First-principles data

Within MACE-MPA-0 (machine-learned potential), cubic KLaNbO6Ru (space group F-43m) is found to have a lowest Γ-point phonon frequency excluding acoustic modes (imaginary reported as negative) of -165.1 cm^-1. tetragonal dimolybdenum nitride (Mo2N) (space group I4_1/amd) (-0.5% (001) biaxial strain) was studied in PET-OMat-S (machine-learned potential), where its volume per atom equals 12.0 Å³/atom. When unstrained Mo2N (I41/amd) is measured, the volume is 11.76 Å³/atom (diffraction). rhombohedral AsLi2O6Ta (space group R3) (-1.2% (0001) biaxial strain) was studied in HSE06@PBE, where its calculated min. direct gap equals 4.877 eV. Cd2SSe (space group P3m1) was studied in PBEsol, where its electron effective mass equals 0.08 m0. Within optB88-vdW, rhombohedral GeN2Sn (space group R-3m) is found to have a volume per atom of 13.7 Å³/atom. orthorhombic CoNiPdSi6 (space group Imm2) (ε = +1.6% along [010], all other strain components zero) was studied in PBEsol, where its electronic DOS in a window of about ±0.2 eV centered on the Fermi energy equals 0.194 states/eV per atom, its strain energy per atom equals 2.165 meV/atom and its applied uniaxial stress (σ > 0 for tension) equals 3.188 GPa. tetragonal O9Pb3Ti2Zr (space group P4mm) (+2% (001) biaxial strain) was studied in PBEsol, where its strain energy per atom equals 5.901 meV/atom and its average in-plane stress (tensile positive) equals 3.853 GPa. rhombohedral indium sesquioxide ((0001) biaxial strain, ε∥ = +3.6%, ε⊥ = 0) was studied in PBEsol, where its direction-averaged hole mass mh (harmonic mean) equals 2.672 m0, its strain energy per atom equals 40.79 meV/atom and its average in-plane stress (tensile positive) equals 12.73 GPa. RbCl (space group Pm-3m) (+0.5% biaxial strain in the (110) plane) was studied in GW (G₀W₀@LDA), where its calculated min. direct gap equals 7.800 eV. Experimentally, unstrained RbCl (NaCl type, Fm-3m) has a band gap of 8.2 eV. cubic Ce3Sn (space group Pm-3m) was studied in PBE, where its volume per atom equals 27.6 Å³/atom. Experimentally, it has a volume of 29.90 Å³/atom (diffraction). tetragonal scandium orthotantalate (ScTaO4) (space group I-4m2) was studied in LDA, where its volume per atom equals 12.7 Å³/atom. Within PBE, monoclinic GeNiPt (space group Pm) (-1.6% (010) biaxial strain) is found to have a maximum first-shell bond length around germanium of 2.876 Å and a strain along the (010) plane normal of 2.632 %. ferruccite (NaBF4) (space group Cmcm) was studied in PBE+D3(BJ), where its calculated min. direct gap equals 8.274 eV. cubic AlNb4Te8 (space group F-43m) (-1.5% (111) biaxial strain) was studied in rev-vdW-DF2, where its electronic DOS in a window of about ±0.4 eV centered on the Fermi energy equals 0.497 states/eV per atom. Within PBEsol, SrBiCuS3 (space group Cmcm) is found to have an E_form of -0.96 eV/atom. cubic CuI2P2Ru2 (space group F-43m) was studied in PBE, where its volume per atom equals 21.4 Å³/atom. Within rev-vdW-DF2, hexagonal Ga2SSe (space group P-6m2) is found to have a calculated energy band gap of 0.96 eV. orthorhombic Cu5IrNbTi3 (space group Amm2) (under an applied pressure of 8 GPa) was studied in r2SCAN, where its cell length a equals 4.376 Å, its unit cell dimension b equals 4.367 Å, its lattice parameter c equals 14.03 Å, its mass density equals 9.247 g/cc, its mean nearest-neighbour (NN) spacing equals 2.552 Å and its mean distance between the niobium site and the 14 closest atoms equals 2.803 Å. Within MACE-MPA-0 (machine-learned potential), hexagonal Au2BiSn (space group P-6m2) is found to have a volume per atom of 25.2 Å³/atom. A freestanding sheet of Mo2S4SeTaTe was studied in revPBE, where its electronic DOS in a window of about ±0.2 eV centered on the Fermi energy equals 0.373 states/eV per atom. PbPd3Te4 (space group Pmmm) was studied in MACE-MPA-0 (machine-learned potential) (remark: doubtful: it relaxed to a cell whose proportions differ from the given one's by over 8%), where its G_VRH equals 8.26 GPa and its VRH-averaged elastic modulus E equals 23.42 GPa. Within PET-OMat-S (machine-learned potential), rhombohedral AlCoCu2 (space group R3m) is found to have a second-order elastic constant C44 of 52.24 GPa, a ν_VRH of 0.334, a polycrystalline P-wave velocity of 5.298 km s⁻¹, a shear sound speed (polycrystalline) of 2.646 km s⁻¹ and a Debye temperature (elastic) of 383.3 K. Within HSE06@PBE, monoclinic CLi2O7SiSn (space group P2_1/m) is found to have a calculated min. direct gap of 5.266 eV. Within PET-OMat-S (machine-learned potential), cubic trichromium silicide (Cr3Si) (space group Fm-3m) is found to have a G_VRH of 90.11 GPa, a VRH-averaged elastic modulus E of 227.4 GPa, a second-order elastic constant C11 of 235.3 GPa, a second-order elastic constant C12 of 121.0 GPa, a second-order elastic constant C44 of 122.2 GPa and a ν_VRH of 0.262. Experimentally, Cr3Si (Pm-3n) has a shear modulus of 137 GPa, a Young's modulus of 351 GPa and a Poisson's ratio of 0.286.